First-principles data

Q: What does DFT-PBEsol give for Rh2ZnB2 in I4/mmm?
A: The room-temperature resistivity is 11.9 μΩ-cm.

Q: What does r²SCAN+D3(BJ)-ATM give for orthorhombic BaCaGa4O8 in Imm2, No. 44 (P = 20 GPa)?
A: The direction-averaged optical dielectric constant is 3.439 and the direction-averaged n(0) is 1.855.

Q: What does DFT-PBEsol give for trigonal Ag2CaTe2 in P-3m1, No. 164?
A: The hole effective mass mh* harmonically averaged over directions is 0.210 mₑ, the Voigt–Reuss–Hill shear modulus is 14.18 GPa, the VRH-averaged elastic modulus E is 38.89 GPa, the single-crystal elastic constant C11 is 76.51 GPa and the single-crystal elastic constant C12 is 40.75 GPa.

Q: What does DFT-HSE06 give for trigonal Au9LiNi2 in P-3m1, No. 164?
A: The computed band-gap energy is 0.00 eV.

Task: estimate the DFT-r2SCAN result for cubic FeGeMn2 in F-43m, No. 216.
Answer: cell length a 5.866 angstrom, ρ 7.843 g/cm^3 and average nearest-neighbor distance 2.540 angstrom

Q: What does DFT-PBEsol give for zinc-blende GaAs in F-43m (+2.4% uniaxial strain along [111])?
A: The lowest optical phonon frequency at Γ (imaginary shown as negative) is 253.0 cm⁻¹.

Task: estimate the DFT-PBEsol result for delafossite CuO2Rh.
Answer: ρ 7.138 g/cm^3, average nearest-neighbor distance 1.877 angstrom, cell length a 3.072 angstrom, c-axis lattice parameter 16.95 angstrom and mean distance between the rhodium site and the 6 closest atoms 2.037 angstrom
Measurements on it find a = 3.08, c = 17.09 Å.

Q: What does HSE06+BSE give for tetragonal GeN2Sr in I-42d, No. 122?
A: The BSE refractive index at 589 nm is 2.500.

Q: What does HISS give for monoclinic Ag4GeSe6Si in Cm, No. 8?
A: The computed band-gap energy is 0.64 eV.

Q: What does HISS+SOC give for rhombohedral B2Pd3 in R-3c, No. 167?
A: The computed band-gap energy is 0.00 eV.

Task: estimate the DFT-HSE06 result for monoclinic AgKPRb in P21/m, No. 11.
Answer: computed band-gap energy 1.82 eV

Q: What does HSE12 give for cubic IrNi in Pm-3m, No. 221 (remark: doubtful: a missing or small moment may come from starting with too little spin, or none)?
A: The single-crystal elastic constant C44 is 245.7 GPa.